Task: estimate the optB88-vdW result for the V_Li^0 defect (next to 8 Li) in Li3Ag (Fm-3m) (32-atom cell, Ag-rich) (remark: doubtful: it includes the strain energy of another functional's geometry).
Answer: formation energy 0.08 eV

Task: estimate the HSE result for a (110)-oriented surface of aluminium antimonide (AlSb) (19.6 Å film).
Answer: ionization potential 5.26 eV
When it is measured, the ionisation energy is 5.22 eV (single crystal, (110) face, 2e+17 carriers per cm³, 300 K, p-type, photoemission threshold).

Task: estimate the GGA-PBE result for Ca2Zr2SO5 (Pmn2_1).
Answer: hole mass (harmonic mean over directions) 1.357 m_e and energy of mixing from CaZrO3 and CaZrS3 in the Pnma structure 45.47 meV/atom

Task: estimate the r²SCAN result for P substituting for N in rock-salt ZrN (Fm-3m) (1 in 16).
Answer: substitution energy 3.18 eV

Task: estimate the HSE result for stishovite (silicon dioxide) (P4_2/mnm).
Answer: calculated smallest direct gap 7.623 eV
When it is measured, the optical gap is 8.75 eV (single crystal, 290 K, optical absorption threshold).

Task: estimate the r²SCAN result for TiPtSi (F-43m).
Answer: calculated widest gap near the Fermi level 1.093 eV and calculated gap between filled and empty levels 1.093 eV

Q: What does r²SCAN+D3(BJ) give for a Sc4AlGaN6(010) slab (C2/m) (13.8 Å film)?
A: The calculated smallest direct gap is 0.945 eV.

Task: estimate the GGA-PBE result for a TaIrSi(010) slab (Pnma) (5.7 Å film).
Answer: work function 4.69 eV